crystal	symmetry	case	theory	remark	result	experiment
tetragonal SRO	I4/mcm, #140	+3.6% strain along the [100] axis, no transverse cell relaxation	WC	-	near-Fermi-level density of states (DOS, window half-width ≈ 0.2 eV) 0.559 states/eV per atom; spin polarization P close to the Fermi level -21.46 %; largest on-site spin moment 1.081 Bohr magnetons	unstrained SrRuO3 (Pnma): ordered moment 1.4 μB (for Ru, neutron powder diffraction)
SnSi$_2$	I4/mmm, #139	-	PBE	-	atomic volume 19.7 Å^3/atom	-
ScAuGe	P4/nmm, #129	-	PBEsol	-	near-Fermi-level density of states (DOS, window half-width ≈ 0.4 eV) 0.482 states/eV per atom; energy relative to the F$\bar{4}$3m ordering 357.5 meV/atom	-
Ti3AlC2	P63/mmc	-1% biaxial strain in the (0001) plane	PBEsol	doubtful: the average over energy may be far from the value at the Fermi level itself, and can even change the other way	near-Fermi-level density of states (DOS, window half-width ≈ 0.4 eV) 0.330 states/eV per atom	-
Pt3TeS2Se3	-	sheet, -2% biaxial strain in its plane	GFN1-xTB (tight binding)	-	calculated minimum direct band gap 1.219 eV	-
Cd$_3$ZnS$_2$Se$_2$	I4/mmm, #139	-	PET-OMAD-S (machine-learned potential)	-	atomic volume 20.2 Å^3/atom	-
Na$_4$Mg$_2$SeS$_3$	Fmm2, #42	[010] axis strained uniaxially by +3%	PBEsol	-	calculated minimum direct band gap 2.482 eV	-
aluminum	Fm$\bar{3}$m, #225	-	SevenNet-l3i5 (machine-learned potential)	-	isotropic aggregate V$_P$ 6.041 km/s; polycrystalline transverse sound velocity 2.539 km/s; θ$_D$ from the mean sound velocity 336.0 K	longitudinal speed of sound 6.35 km/s (commercial purity 1100-O), transverse speed of sound 3100 m/s (fcc, 293 K), Debye temperature 398 K (calorimetric, fitted to heat capacity curve)
Cs$_2$Pb$_2$Cl$_3$IBr$_2$	Pmm2, #25	biaxially strained by -1% in the (001) plane	PBEsol	-	calculated bandgap energy 1.56 eV	-
BAlSb2	P3m1	-	LDA	-	atomic volume 23.1 Å^3/atom	-
YAl$_7$N$_8$	P4/mmm, #123	1.5 GPa	PBEsol	-	atomic volume 9.3 Å^3/atom	-
NbSiC$_2$	P$\bar{4}$m2, #115	-	MACE-MPA-0 (machine-learned potential)	-	lowest optical-branch frequency at the BZ center (negative for an imaginary mode) 167.7 cm⁻¹	-
LiTiWO$_5$	Amm2, #38	[001] axis strained uniaxially by -0.75%	CHGNet 0.3.0 (machine-learned potential)	-	atomic volume 12.1 Å^3/atom	-
tantalum arsenide	Fm$\bar{3}$m, #225	-	PBE	-	compression modulus 156 GPa	-
rock-salt ZrN	Fm-3m	-	BLYP	-	near-Fermi-level density of states (DOS, window half-width ≈ 0.2 eV) 0.359 states/eV per atom; mean magnitude of the group velocity on the Fermi surface 9.621 10⁵ m/s	-
Ga$_2$NP	R$\bar{3}$m, #166	-	PBEsol	-	near-Fermi-level density of states (DOS, window half-width ≈ 0.2 eV) 0.273 states/eV per atom; mean magnitude of the group velocity on the Fermi surface 8.839 10⁵ m/s	-
As1 Br1 Li2 Na2	#160	-	PET-MAD-S 1.6 (machine-learned potential)	-	atomic volume 25.4 Å^3/atom	-
K$_2$Ni$_2$Ge$_2$O$_7$	P$\bar{3}$1m, #162	-	r2SCAN	-	magnetic moment 0.00 μB per atom	-
La2TiBiO6	P4/mmm	at 5 GPa	r²SCAN+rVV10	-	atomic volume 14.2 Å^3/atom	-
K2NiF4-type barium orthostannate	-	+3% biaxial (001) strain at constant perpendicular cell length	PET-OMat-S (machine-learned potential)	-	lowest optical-branch frequency at the BZ center (negative for an imaginary mode) 22.21 cm⁻¹	-
Ti$_4$Nb$_3$Al$_9$	P4/mmm, #123	-	PBE	-	near-Fermi-level density of states (DOS, window half-width ≈ 0.4 eV) 0.626 states/eV per atom	-
GeCS$_4$	I$\bar{4}$, #82	-	MACE-MPA-0 (machine-learned potential)	-	formation energy per atom 0.14 eV atom⁻¹	-
CdZnSeTe	P3m1, #156	-	PET-OMat-S (machine-learned potential)	-	formation energy per atom -0.50 eV atom⁻¹	-
Ta$_2$NbSi$_6$	C222, #21	biaxially strained by +1.6% in the (100) plane	revTPSS	-	calculated bandgap energy 0.00 eV	-